crystal  symmetry  theory  remark  result  expt.
hexagonal ZrU3Sb5  P63/mcm, #193  r2SCAN+rVV10  -  largest spin magnetic moment in an atom-centered sphere 2.55 Bohr magnetons; energy difference E_non-AM − EAM between the most stable non-altermagnetic and altermagnetic orders -27 meV per magnetic atom  -
monoclinic VTi2Se4  C2/m, #12  r2SCAN  -  incompressibility 67 GPa  -
tetragonal AlMn2  I4/mmm, #139  r2SCAN  -  electric field gradient (EFG) Vzz at manganese nuclei 3.06 ×10²¹ V/m²; Mn quadrupolar asymmetry parameter ηQ 0.00; Mn quadrupolar coupling constant CQ (absolute value) 24.4 MHz; frequency of the uppermost Mn NQR line 7.32 MHz; electric field gradient (EFG) Vzz at aluminum nuclei -0.52 ×10²¹ V/m²; Al quadrupolar asymmetry parameter ηQ 0.00  -
tetragonal BiSn3Rh4Sr2  P-4m2, #115  r2SCAN  -  Bi quadrupolar coupling constant CQ (absolute value) 364 MHz; frequency of the uppermost Bi NQR line 60.7 MHz  -
La2MnFeO6  P-1  r2SCAN+U  -  elastic stiffness constant C45 -11.7 GPa; elastic stiffness constant C46 1.5 GPa; elastic stiffness constant C56 1.6 GPa  -
Fe2Rh3Pd3  Pmmm  r2SCAN  -  average atomic basin volume of iron from Bader analysis 10.3 Å^3; average atomic basin volume of rhodium from Bader analysis 15.2 Å^3; average atomic basin volume of palladium from Bader analysis 15.0 Å^3  -
Ag2ZrSe3  P1  r2SCAN  -  E_form -0.81 eV/atom  -
triclinic WCaON2  P1, #1  r2SCAN  -  theoretical lowest direct bandgap including spin-orbit interaction 1.21 eV  -
tetragonal CuPd6Co  P4/mmm, #123  r2SCAN  -  average atomic basin volume of cobalt from Bader analysis 10.9 Å^3; average atomic basin volume of palladium from Bader analysis 15.2 Å^3; average atomic basin volume of copper from Bader analysis 11.3 Å^3  -
monoclinic Pd4Sr4O11  Pm, #6  r2SCAN  -  energy above the ground-state hull 93 meV/atom; cohesive energy 4.49 eV/atom; ρ_calc 6.38 g/cm³  -
Pb3AlF9·H2O  P-1  r2SCAN  -  mean atomic volume 12.9 Å³/atom  volume = 13.00 Å³/atom (diffraction)
tetragonal Al5RuCo4  P4/mmm, #123  r2SCAN  -  number of electrons in occupied 3d states per Co atom 8.1; barycentre of the filled part of the Co 3d band referenced to the Fermi energy -1.89 eV; number of electrons in occupied 4d states per Ru atom 7.7; barycentre of the filled part of the Ru 4d band referenced to the Fermi energy -2.32 eV; number of electrons in occupied 3p states per Al atom 2.2; barycentre of the filled part of the Al 3p band referenced to the Fermi energy -4.20 eV  -
orthorhombic Ni5V3Ti4  Amm2, #38  r2SCAN  -  total magnetic moment per atom 0.00 Bohr magnetons per atom  -
monoclinic Ga7ZnAg3  C2/m, #12  r2SCAN  -  real dielectric function ε1(633 nm) -26; ε2 at 633 nm 28  -
tetragonal AgCsBr2  P4/nmm, #129  r2SCAN+rVV10 shifted to the HSE06 gap  -  direct absorption onset at α = 1 μm⁻¹ 3.92 eV; theoretical absorption onset relative to the band gap 0.78 eV; direct absorption onset at α = 10 μm⁻¹ 4.60 eV; α_dir(589 nm) 0.00 per μm; limiting efficiency of a 0.5-micrometre-thick solar cell based on the direct absorption spectrum 0.3 %  -
orthorhombic Ca5Ge2As6  Pbam, #55  r2SCAN  -  E_form -1.00 eV/atom  -
orthorhombic AlLi3SiO5  Pna21, #33  r2SCAN  -  energy above the ground-state hull 0.0 meV/atom; cohesive energy 5.56 eV/atom; ρ_calc 2.63 g/cm³  -
BaPtRuO6  P312  r2SCAN  -  unsigned on-site spin magnetic moment (Ru, w/ SOC) 1.17 Bohr magnetons; total spin magnetic moment with spin-orbit coupling 2.02 μB per formula unit  -
FeSi-type ruthenium monosilicide  P213, #198  GW (G₀W₀@HSE06)  -  theoretical smallest direct gap 0.74 eV; renormalisation factor Z at the valence-band maximum 0.78; spectral weight of the quasiparticle peak at the CBM 0.76; theoretical band gap in the presence of spin-orbit coupling 0.52 eV; theoretical lowest direct bandgap including spin-orbit interaction 0.66 eV  band gap = 0.31 eV (activated resistivity), band gap = 0.26 eV (electrical transport)
orthorhombic C5H5CuN4  Pca21, #29  r2SCAN+rVV10  -  average electron effective mass 12.00 m0  -
trigonal AcH2I  P-3m1, #164  r2SCAN+rVV10  -  E_form -1.12 eV/atom  -
Ca3Ni4Si4N3  I4/mmm  r2SCAN  -  imaginary part of the interband dielectric function at 3 eV 6.5; imaginary part of the interband dielectric function at 5 eV 6.5  -
monoclinic PaNa3F7  Cm, #8  r2SCAN  -  energy above the ground-state hull 40 meV/atom; cohesive energy 4.94 eV/atom; ρ_calc 4.29 g/cm³; DFT+SOC formation energy -3.509 eV/atom  -
hexagonal AlTmCO  P63mc, #186  r2SCAN shifted to the HSE06 gap  4f levels left out  theoretical absorption onset relative to the band gap 1.03 eV; direct absorption onset at α = 10 μm⁻¹ 3.67 eV; α_dir(589 nm) 0.00 per μm; limiting efficiency of a 0.5-micrometre-thick solar cell based on the direct absorption spectrum 1.3 %  -
BaPdPtAu3  P-6m2  r2SCAN  -  average QTAIM charge of Ba 1.38 e; average QTAIM charge of Pd -0.15 e; average QTAIM charge of Pt -0.45 e; average QTAIM charge of Au -0.26 e  -
monoclinic UCa2Li2S6  C2/m, #12  r2SCAN+SOC  -  valence-band spin splitting 0.00 meV; valence-band spin-splitting coefficient α 0.00 eV Å; SOC-induced conduction-band spin splitting 0.00 meV; conduction band spin splitting parameter αc 0.00 eV Å  -
orthorhombic CuPt2Mg8  Immm, #71  r2SCAN  -  resistivity–mean free path product along the worst axis 18.6 ×10⁻¹⁶ Ω m²  -
triclinic Mn7WP12O48  P1, #1  r2SCAN+U  -  E_form -2.15 eV/atom  -
GdTbCl6  C2  r2SCAN+rVV10  -  Tb–Cl nearest-neighbor distance 2.65 Å; Gd–Cl nearest-neighbor distance 2.67 Å  -
Sr2Ni3ZnAs4  P-4m2  r2SCAN  -  real dielectric function ε1(633 nm) 0.11; ε2 at 633 nm 5.8  -
monoclinic Pd8MnGe2  Cm, #8  r2SCAN  -  average atomic basin volume of manganese from Bader analysis 11.6 Å^3; average atomic basin volume of palladium from Bader analysis 16.4 Å^3; average atomic basin volume of germanium from Bader analysis 12.7 Å^3  -
La2GeBr2  P-3m1  r2SCAN+rVV10  -  average electron effective mass 0.41 m0  -